Calculated properties

* Fe₅Pd₂PtNi₂ (P4mm, tetragonal): PBEsol atomic volume 12.3 Å³/atom
* AuIn₄ (Ccce, orthorhombic): PBE atomic volume 26.0 Å³/atom
* Sc₅In₂N₇ (C2/m, monoclinic): PET-OMAD-S (machine-learned potential) atomic volume 11.5 Å³/atom
* TaNbWC₃ (Imm2, orthorhombic): PBEsol atomic volume 10.7 Å³/atom
* Y4OsCo6Sn6 (Im-3m): PBE atomic volume 18.6 Å³/atom
* La₃Pb (Pm3̄m, cubic): r2SCAN+SOC atomic volume 32.6 Å³/atom
* ordered LiCd₀.₅Zn₀.₅F₃ (R3, rhombohedral): SevenNet-0 (machine-learned potential) atomic volume 11.8 Å³/atom
* ScAlO₃ (R3c, rhombohedral), +2% uniaxial strain along [1-100]: PBEsol atomic volume 9.8 Å³/atom [lab value: unstrained ScAlO3 (Pnma): volume 9.30 Å³/atom (293 K, diffraction)]
* Y₅AlP₆ (P6̄m2, hexagonal): PET-MAD-S 1.6+D3(BJ) (machine-learned potential) atomic volume 26.5 Å³/atom
* Pd2Co7Sn3 (P3m1): PBEsol atomic volume 13.4 Å³/atom
* lithium niobate-type ZnGeO₃: PBE atomic volume 10.0 Å³/atom
* HgCuSTe (P-4m2): MACE-MPA-0 (machine-learned potential) atomic volume 26.1 Å³/atom
* ordered Na₀.₅Li₀.₅NbSe₃ (R32, rhombohedral): SevenNet-0 (machine-learned potential) atomic volume 24.7 Å³/atom
* wurtzite CdS, +2% biaxial strain in the (0001) plane: Stillinger-Weber (force field) atomic volume 25.6 Å³/atom [lab value: unstrained CdS (P63mc): volume 25.12 Å³/atom (diffraction)]
* Sr2FeCuO6 (Fm-3m), +2.4% uniaxial strain along [111]: PBEsol atomic volume 11.1 Å³/atom
* ordered CuIn₀.₅Al₀.₅O₂ (P3̄m1, trigonal), +1.2% uniaxial strain along [1-100]: r2SCAN atomic volume 11.8 Å³/atom
* Ga₂AlAs₃ (P3m1, trigonal), +2% uniaxial strain along [11-20]: LDA atomic volume 22.8 Å³/atom
* Mn2Fe3Pd7 (Fmmm): r2SCAN (remark: not the ground state) atomic volume 14.5 Å³/atom
* ordered Si₀.₅Ge₂.₅N₄ (Pm, monoclinic), +2.4% biaxial strain in the (001) plane: PBEsol atomic volume 12.5 Å³/atom
* ordered Mg₀.₅Zn₀.₅O (P3m1, trigonal), -1% uniaxial strain along [0001]: PBEsol atomic volume 11.8 Å³/atom
* hcp Re (P63/mmc): PBE atomic volume 14.9 Å³/atom [lab value: volume 14.71 Å³/atom (diffraction)]
* GeTeO₄ (Cmmm, orthorhombic): PBEsol atomic volume 11.9 Å³/atom
* WS3 (P6/mmm): r2SCAN atomic volume 27.6 Å³/atom
* Pb₃SeTe₂ (P3̄m1, trigonal), at 2 GPa: GFN1-xTB (tight binding) atomic volume 28.1 Å³/atom